Simulation summary

Calculations on Zr₂ScKO₆ in P4/mmm with HSE06 yield a calculated lowest direct bandgap of 3.468 eV.

Calculations on AlGa₇P₃As₅ in Pm with HSE06@PBE yield a calculated lowest direct bandgap of 1.831 eV.

Calculations on Na2Si2Se5 in Cmcm (-1.5% biaxial strain in the (100) plane) with HSE06@PBE yield a calculated lowest direct bandgap of 3.494 eV.

With GW (G₀W₀@PBE), we obtain for beta-TeO₃ (+3.38% [0001]/[112̄0] shear strain) a calculated lowest direct bandgap of 2.781 eV.

Calculations on beta-Si₃N₄ in P6₃/m with HSE06 yield a calculated lowest direct bandgap of 6.004 eV. When Si3N4 (Fd-3m) is measured, the band gap is 5.05 eV.

Calculations on CaAl2ZrO6 in I-42m (at 5 GPa) with HSE06@PBE yield a calculated lowest direct bandgap of 4.662 eV.

Calculations on Zr3TiO8 in Amm2 with PBE+U yield a calculated lowest direct bandgap of 3.286 eV.

Calculations on W3MoS4Se4 in P3m1 (-2% biaxial strain in the (0001) plane) with GFN1-xTB (tight binding) yield a calculated lowest direct bandgap of 1.245 eV.